PBEsol+DMFT run on cubic AlCoPdSc (space group F-43m) finished: theoretical band gap = 0.0 eV
HISS run on tetragonal Ag2AsSbSr (space group P4/nmm), (100) slab, slab thickness = 9.2 Å finished: theoretical band gap = 0.0 eV
r²SCAN run on trigonal GaNi4SbZr2 (space group P-3m1), (10-10) slab, slab thickness = 7.1 Å finished: theoretical band gap = 0.0 eV
r2SCAN+D3(BJ)-ATM run on rhombohedral Cd3MgS2Se2 (space group R3m), (11-20) slab, slab thickness = 8.4 Å finished: theoretical band gap = 2.2 eV
HSE12s run on tetragonal Hf3PbZn2 (space group P4/mmm) finished: theoretical band gap = 0.0 eV
WC run on NiAs-type IrSn, (110) slab, slab thickness = 10.4 Å finished: theoretical band gap = 0.0 eV
HISS run on monoclinic Cl2PtS2 (space group C2/m) finished: theoretical band gap = 1.8 eV
HSE run on trigonal Cs2I3K (space group P-3m1), (11-20) slab, slab thickness = 7.9 Å finished: theoretical band gap = 4.2 eV
HSE run on Ag3Br4Cl (space group Cm) finished: theoretical band gap = 0.0 eV
GGA-PBEsol run on rhombohedral Al3CoCu (space group R3m), (11-20) slab, slab thickness = 5.5 Å finished: theoretical band gap = 0.0 eV
HSEsol run on tetragonal Ag8Sb (space group I4/mmm), (110) slab, slab thickness = 12.3 Å finished: theoretical band gap = 0.0 eV
r2SCAN+D3(BJ) run on monoclinic Bi4SSe5 (space group Cm) finished: theoretical band gap = 0.7 eV
HISS run on monoclinic CdO3Zn2 (space group Cc) finished: theoretical band gap = 2.6 eV
r²SCAN run on tetragonal BMo4Si (space group P4/mcc) finished: theoretical band gap = 0.0 eV
HSE run on tetragonal CdMg2O4Zn (space group I-42m), (100) slab, slab thickness = 7.1 Å finished: theoretical band gap = 0.8 eV
HSE run on CsCl-type CoSc, (110) slab, slab thickness = 10.9 Å finished: theoretical band gap = 0.0 eV; vs lab value: bulk CoSc (CsCl type, Pm-3m): band gap 0 eV (a metal, no gap)
HSE06+D3 run on rhombohedral SSb2Se2 (space group R-3m) finished: theoretical band gap = 0.4 eV; vs lab value: SSb2Se2 (alloy, Pnma): band gap 1.25 eV (nanostructure, optical absorption)
GGA-PBEsol run on Na (space group Im-3m) finished: theoretical band gap = 0.0 eV; vs lab value: band gap 0 eV (bcc, a metal, no gap)
HSE run on monoclinic Au8Pd2Y (space group C2/m), (100) slab, slab thickness = 7.2 Å finished: theoretical band gap = 0.0 eV
HSE run on tetragonal Ge2IrLaMg (space group I-4m2), (100) slab, slab thickness = 10.4 Å finished: theoretical band gap = 0.0 eV
HSE12s run on AsRu6Ti5, (001) surface slab, ca. 13 Å thick, in the ordered crystal's own setting finished: theoretical band gap = 0.0 eV
HSE run on KLi2F3 (space group I4/mmm) finished: theoretical band gap = 9.1 eV
HSE run on monoclinic F8MgY2 (space group C2/m) finished: theoretical band gap = 9.6 eV
PBEsol+DMFT run on TiNbO4 (space group I41md), (110) surface, 7.1 Å film finished: theoretical band gap = 0.0 eV
HISS run on monoclinic Pb5Se7Sn2 (space group C2/m), (001) slab, slab thickness = 9.5 Å finished: theoretical band gap = 1.1 eV
HSE run on orthorhombic FeZn2 (space group Cmcm), (001) slab, slab thickness = 10.5 Å finished: theoretical band gap = 0.0 eV
WC run on tetragonal AgCaFTe (space group P4/nmm) finished: theoretical band gap = 1.2 eV
r2SCAN50 run on monoclinic Br2Cl2CsH2Rb (space group C2) finished: theoretical band gap = 8.1 eV
HSE run on Ti3TaW4 (space group Cmm2), (010) surface, 9.0 Å film finished: theoretical band gap = 0.0 eV
HISS run on tetragonal In2MgSr2 (space group P4/mbm), (100) slab, slab thickness = 15.8 Å finished: theoretical band gap = 0.0 eV
HSE run on BaCu2Se2 (space group Pnma), (001) surface, 10.6 Å film finished: theoretical band gap = 1.5 eV; vs lab value: BaCu2Se2 (Pnma): optical gap 1.8 eV (roughly, at room temperature, by optical transmission and diffuse reflectance, on a polycrystal)
LDA run on orthorhombic BeHg3S2Te2 (space group Cmm2) finished: theoretical band gap = 0.0 eV